crystal & space group & theory & remark & result & measured \\
\hline
triclinic Li4 O5 Sb1 & P$\bar{1}$ & a learned potential, on a structure that the potential relaxed and DFT didn't & - & volume after relaxation with a machine-learning interatomic potential instead of DFT 9.99 A^3/atom; MLIP formation energy (MLIP-relaxed structure, no DFT relaxation) -1.960 eV/atom; MLIP energy above competing phases (MLIP-relaxed structure, no DFT relaxation) 71 meV/atom & - \\
K4NaAs2 & R-3m & r2SCAN+rVV10 & the magnetic order is undecided & magnetic moment per atom 0.14 μB per atom & - \\
YNi2BP2 & I4/mmm & r²SCAN & - & magnetic moment per atom 0.00 μB per atom & - \\
VRe & Pm-3m & PBE & - & shear modulus 141 GPa; Young's modulus of elasticity 363 GPa & - \\
rhombohedral F12 Fe3 Rh1 & R$\bar{3}$c & r2SCAN+U & - & density ρ 4.19 g/cm^3; energy relative to competing phases 12 meV/atom & - \\
wurtzite ZnSe & P6$_3$mc & G₀W₀@r2SCAN & - & calculated minimum direct gap minus fundamental gap from G0W0, excluding exciton binding 0.00 eV & - \\
rhombohedral F6 In1 Li1 Sn1 & R3 & r²SCAN & - & atomic volume 15.0 A^3/atom & - \\
GdPd7B2 & C222 & r²SCAN & - & smallest principal value of the plasma frequency tensor 2.47 eV; largest plasma energy ħω_p along any direction 3.36 eV; RMS Fermi velocity v$_F$,rms 3.91 10⁵ m/s; ρλ product 24.5 10⁻¹⁶ Ω m²; best-axis ρλ product 21.8 10⁻¹⁶ Ω m²; resistivity × electron MFP, worst axis 30.3 10⁻¹⁶ Ω m² & - \\
Na2PdI4 & P4/mmm & HSE06 & - & calculated band gap 1.25 eV & - \\
monoclinic Al1 Na1 O6 Si2 & P2 & r²SCAN & - & atomic volume 14.0 A^3/atom & Al1 Na1 O6 Si2 (C2/c): volume 10.04 Å³/atom (222 K, diffraction) \\
rhombohedral Al2 Cd1 O6 Th1 & R32 & r²SCAN & - & calculated band gap 3.66 eV & - \\
beta-KSiH3 & Pnma & PBE & - & ΔE$_f$ -0.14 eV/atom & - \\